Computed values

Within r2SCAN meta-GGA, YHfF7 (P21) is found to have a density of 4.82 g/cm³, an energy above competing phases of 14 meV/atom and a cohesive energy of 6.09 eV/atom.
Within r²SCAN+rVV10, GaRhSc2 (No. 123) is found to have a bulk modulus of 113 GPa.
Within r2SCAN meta-GGA, Ga4NiTb (No. 63) is found to have a density of 8.18 g/cm³, an energy above competing phases of 4 meV/atom and a states at Fermi level of 0.30 per eV per atom.
Sr2OF2 (No. 132) was studied in r²SCAN+rVV10, where its bulk modulus equals 40 GPa.
Within r2SCAN meta-GGA, Sr3B2O6 (No. 58) is found to have a density of 3.95 g/cm³, an energy above competing phases of 59 meV/atom and a cohesive energy of 6.18 eV/atom.
Within r²SCAN+rVV10, PbPo (Fm-3m) is found to have an energy of formation of -0.33 eV per atom.
CaHfRu6B4 (Pmmm) was studied in r2SCAN meta-GGA, where its energy of formation equals -0.41 eV per atom.
Within r²SCAN+rVV10, CaSi2B2O8 (No. 2) is found to have a volume of 8.3 Å³ per atom. In the lab, CaSi2B2O8 (Pnma) shows a volume of 10.46 Å³/atom (diffraction).
Within derived from HSE06, and from the study of doping limits (r²SCAN, against HSE06's band edges), Pt4SrAs6 (No. 15) is found to have a span between the two doping limits of 2.32 eV.
Within HSE06 hybrid DFT, InAgTeS (No. 24) is found to have a calculated least direct gap of 1.20 eV and a calculated band gap with spin-orbit coupling of 1.06 eV.
Within r2SCAN meta-GGA, ordered Ag2Te0.5Se2.5 (No. 87) is found to have a density of 7.25 g/cm³, an energy above competing phases of 16 meV/atom, a cohesive energy of 2.72 eV/atom and a states at Fermi level of 0.45 per eV per atom.
Within r2SCAN meta-GGA, the (211) C15 Ir2Tm surface is found to have a surface energy of 2.25 J/m².
Within r2SCAN meta-GGA, AlMo3V4 (No. 229) is found to have a density of 7.55 g/cm³, an energy above competing phases of 13 meV/atom, a cohesive energy of 5.09 eV/atom and a states at Fermi level of 0.36 per eV per atom.
Within r²SCAN+rVV10, the (010) InZnAgTe3 surface (No. 8) is found to have a surface energy of 0.39 J/m².
the (001) PdTa surface (No. 129) was studied in RPBE (remark: on (001), nearest to Pd), where its barrier to splitting gaseous H2 in RPBE equals 0.60 eV, its transition-state energy for splitting H2 in RPBE equals 0.60 eV and its energy of H2's fragments side by side in RPBE equals -0.22 eV.
Within r²SCAN+rVV10, the (001) Ca2Cs3F7 surface (No. 139) is found to have an ionization potential of 6.42 eV.
Nb3N2 (No. 167) was studied in r2SCAN meta-GGA, where its density equals 8.19 g/cm³, its energy above competing phases equals 33 meV/atom, its cohesive energy equals 6.89 eV/atom and its states at Fermi level equals 0.51 per eV per atom.
Mg7Ca2 (No. 166) was studied in r2SCAN meta-GGA, where its bulk modulus equals 33 GPa.
Within r2SCAN meta-GGA, Mg17Ra2 (No. 166) is found to have a density of 2.77 g/cm³, an energy above competing phases of 0 meV/atom, a cohesive energy of 1.72 eV/atom and a states at Fermi level of 0.51 per eV per atom.
the (210) half-Heusler CoNbSb surface was studied in r2SCAN meta-GGA, where its work function equals 4.13 eV.
YGd3O6 (No. 148) was studied in r²SCAN, with HSE06's ε∞, where its static permittivity equals 13.2.
Within GGA-PBEsol, Th2Cu2In (Cmmm) is found to have a density of 10.60 g/cm³, an energy above competing phases of -28 meV/atom and a states at Fermi level of 0.89 per eV per atom.
Within r²SCAN+U, MoY2O5 (No. 62) is found to have a density of 6.46 g/cm³ and an energy above competing phases of 33 meV/atom.
Within r2SCAN meta-GGA, SrSiTeO6 (No. 149) is found to have a density of 4.88 g/cm³, an energy above competing phases of 9 meV/atom and a cohesive energy of 5.17 eV/atom.